At the SevenNet-l3i5 (machine-learned potential) level, Pt<sub>2</sub>Pd<sub>5</sub> (space group C2/m, monoclinic) ((001) in-plane biaxial strain of -1%) shows a volume of 15.4 Å³ per atom. According to DFT-PBEsol, a 2D form of TiS<sub>2</sub> (both in-plane lattice constants changed by +2%) has a lowest optical phonon at the zone centre (negative if imaginary) of 135.7 cm⁻¹. At the WC level, NaSeO<sub>4</sub> (space group P-1, triclinic) shows a calculated band gap of 2.97 eV. At the hybrid DFT (HSE06) level, MgSnS<sub>2</sub> (space group P4/nmm, tetragonal) shows a calculated band gap of 1.16 eV. At the DFT (r2SCAN) level, SrHfO3 (space group Cmcm) (-2% uniaxial strain along [100]) shows an electron effective mass of 0.55 electron masses. According to DFT (r2SCAN), Hg<sub>5</sub>Mg<sub>2</sub>S<sub>7</sub> (space group R-3m, rhombohedral) has a formation energy of -0.48 eV per atom. At the r2SCAN+rVV10 level, Ge<sub>3</sub>Bi<sub>2</sub>Se<sub>3</sub>Te<sub>3</sub> (space group R3m, rhombohedral) shows a density of 6.791 g/cm³, a mean distance to the nearest neighbour of 2.837 Å, a lattice constant a of 4.117 Å, a lattice constant c of 62.75 Å and a mean distance from the Bi site to its 6 nearest neighbours of 3.089 Å. At the hybrid DFT (HSE06) level, Rh<sub>2</sub>CoAl<sub>4</sub> (space group P4/mmm, tetragonal) shows a density of states within about 0.2 eV of the Fermi level of 0.297 states/eV per atom, a shear modulus (Hill average) of 81.81 GPa, a Young's modulus (Hill average) of 211.8 GPa, an elastic constant C11 of 302.5 GPa, an elastic constant C12 of 91.91 GPa and an elastic constant C13 of 115.7 GPa. According to PET-OMat-S (machine-learned potential), Pt<sub>3</sub>Mn<sub>4</sub> (space group R3, rhombohedral) (remark: not the ground state) has an elastic constant C44 of 49.89 GPa, a Poisson's ratio (Hill average) of 0.396, a longitudinal speed of sound in a polycrystal of 4.880 km/s, a transverse speed of sound in a polycrystal of 2.022 km/s and an elastic Debye temperature of 281.4 K. According to DFT (r2SCAN), WMoSi<sub>3</sub>C<sub>5</sub> (space group R3m, rhombohedral) ((0001) in-plane biaxial strain of -3%) has a strain normal to the (0001) plane of 1.395 %. According to r2SCAN+rVV10, SeOCl<sub>2</sub> (space group P2<sub>1</sub>/m, monoclinic) has an onset of strong absorption (10 per μm) of 3.638 eV, a reflectance at 589 nm of 13.33 %, a refractive index at 589 nm of 2.150, an extinction coefficient at 589 nm of 0.000, a refractive index at 193 nm of 1.303 and an extinction coefficient at 193 nm of 0.467. At the MACE-MPA-0 (machine-learned potential) level, Pt<sub>2</sub>NiAgCu<sub>8</sub> (space group P2/m, monoclinic) shows a formation energy of -0.04 eV per atom. According to PBEsol+DMFT, LaMn2Si2N (space group Cmmm) (+0.5% uniaxial strain along [100]) has a largest lasting moment of a d shell in the paramagnet of 2.060 μB and a largest instantaneous moment of a d shell of 2.629 μB. According to hybrid DFT (HSE06), SrCaAu<sub>2</sub>Ga<sub>2</sub> (space group P-3m1, trigonal) (-3% axial strain along [0001] at fixed cross-section) (remark: doubtful: the k-mesh, or the interpolation on it, may be too coarse) has a density of states within about 0.2 eV of the Fermi level of 0.379 states/eV per atom. According to DFT (r2SCAN), Zr<sub>2</sub>CuAsP (space group P3m1, trigonal) (P = 2.5 GPa) has a lattice constant a of 3.830 Å, a lattice constant c of 13.37 Å, a density of 6.881 g/cm³, a mean distance to the nearest neighbour of 2.482 Å, a shortest distance from Cu to its first shell of neighbours of 2.212 Å and a longest distance from Cu to its first shell of neighbours of 2.217 Å. According to DFT-PBEsol, BaZrO<sub>3</sub> (space group I4/mcm, tetragonal) has a volume of 14.6 Å³ per atom. Experimentally, BaZrO3 (Pm-3m) has a volume of 14.73 Å³/atom (diffraction). At the DFT (r2SCAN) level, Pb3MgTeSSe2 (space group C2/m) shows a hole mass (harmonic mean over directions) of 0.358 m_e. At the DFT (r2SCAN) level, Cr<sub>5</sub>Fe (space group Cmmm, orthorhombic) (remark: doubtful) shows a spin polarisation near the Fermi level of 39.48 %, a shear modulus (Hill average) of 116.3 GPa, a Young's modulus (Hill average) of 263.1 GPa, a Poisson's ratio (Hill average) of 0.131, a longitudinal speed of sound in a polycrystal of 6.260 km/s and a transverse speed of sound in a polycrystal of 4.079 km/s. At the DFT (LDA) level, PbMgPF (space group P4/nmm) shows a lowest optical phonon at the zone centre (negative if imaginary) of 44.97 cm⁻¹. According to hybrid DFT (HSE06), Sr<sub>3</sub>Ca<sub>3</sub>HfO<sub>8</sub> (space group C2/m, monoclinic) (-2% axial strain in the [001] direction) has a volume of 15.8 Å³ per atom. According to r2SCAN+D3(BJ), monoclinic benzene (C<sub>6</sub>H<sub>6</sub>) ((001) in-plane biaxial strain of -1.5%) has an energy relative to the unstrained cell of 0.189 meV/atom and a mean in-plane stress, positive in tension of -0.227 GPa. According to DFT (r2SCAN), Cd<sub>2</sub>Mn<sub>2</sub>SSe<sub>3</sub> (space group P1, triclinic) (+2.4% axial strain in the [001] direction) has a magnetic moment of 0.00 μB per atom. At the EAM (force field) level, Mo2Co3Al (space group P63/mmc) (remark: without LO-TO splitting) shows a highest zone-center phonon of 421 cm⁻¹. At the SOGGA level, Ni<sub>3</sub>Cu<sub>2</sub>Zn<sub>3</sub> (space group Immm, orthorhombic) shows a density of states within about 0.2 eV of the Fermi level of 0.386 states/eV per atom. According to DFT (LDA), Pb<sub>2</sub>MgZnTe<sub>4</sub> (space group Pm, monoclinic) has a hole mass (harmonic mean over directions) of 0.478 m_e. According to MACE-MPA-0 (machine-learned potential), Pd3O8 (space group R-3) has a volume of 11.9 Å³ per atom. At the r2SCAN+D3(BJ) level, Cu<sub>4</sub>HfZrSe<sub>6</sub> (space group Pm, monoclinic) (+1.6% axial strain in the [010] direction) shows a longest distance from Se to its first shell of neighbours of 2.807 Å and a mean transverse strain of -0.485 %. At the BEEF-vdW level, NbNO<sub>2</sub>F<sub>6</sub> (space group C2/m, monoclinic) shows a volume of 15.2 Å³ per atom. According to HSEsol, Y<sub>4</sub>Au<sub>2</sub>ZnGa (space group R-3m, rhombohedral) has a volume of 22.6 Å³ per atom. At the DFT (r2SCAN) level, In<sub>2</sub>Ga<sub>3</sub>N<sub>5</sub> (space group R3m, rhombohedral) (-0.5% axial strain in the [11-20] direction) shows a volume of 13.1 Å³ per atom. According to AM05, InAs (space group P-6m2, hexagonal) has a density of states within about 0.2 eV of the Fermi level of 0.529 states/eV per atom. At the optB88-vdW level, HfSi (space group Cmmm, orthorhombic) shows a volume of 18.0 Å³ per atom. In the lab, HfSi (Pnma) shows a volume of 16.97 Å³/atom (diffraction).